Compound, Space group, expt., Method, Remark, Formation energy per atom [eV per atom]
Al2In3P2Sb3, R3m, -, DFT-HSE06, -, -0.2
Cs2AsOF5, I4mm, -, r2SCAN+D3(BJ)-ATM, -, -2.6
Mg4Cd2SOTe4, C2, -, SevenNet-0+D3(BJ) (machine-learned potential), -, -0.9
intermetallic Ba3La, Fm-3m, -, DFT-r2SCAN, -, 0.2
hafnium tungsten sulfide HfW2S6, P-31m, -, DFT-r2SCAN, doubtful: it includes the strain energy of another functional's geometry, -0.9
titanium hafnium niobium carbide Ti2HfNbC4, P4mm, -, OFR2, -, -1.0
HgNa2SiSSe3, Cm, -, WC, doubtful: it includes the strain energy of another functional's geometry, -0.7
Al5P3Sb2, R3m, -, revTPSS, doubtful: it includes the strain energy of another functional's geometry, -0.3
lead cadmium tin telluride Pb2CdSnTe4, P4mm, -, DFT-HSE06, -, -0.4
intermetallic ScTa2Al4, I4/mmm, -, AM05, -, -0.3
indium arsenide In3As2, R-3m, -, optB88-vdW, -, -0.1
Cd3PbTeSSe2, Cm, -, r2SCAN+rVV10, doubtful: it includes the strain energy of another functional's geometry, -0.6
hafnium titanium oxide HfTiO4, I4_1/amd, "HfTiO4 (orthorhombic alpha-PbO2 type, disordered, Pbcn): formation enthalpy = -2034 kJ/mol (powder, 298 K, oxide-melt solution calorimetry with tabulated oxide enthalpies)", DFT-r2SCAN, -, -3.5
intermetallic TaIr2, Cmcm, -, vdW-DF-C09, doubtful: it includes the strain energy of another functional's geometry, -0.5
ScSbO4, Cmmm, -, DFT-HSE06, doubtful: it includes the strain energy of another functional's geometry, -2.5
strontium indium oxide Sr2In2O5, I-42m, -, r2SCAN+D4, -, -2.3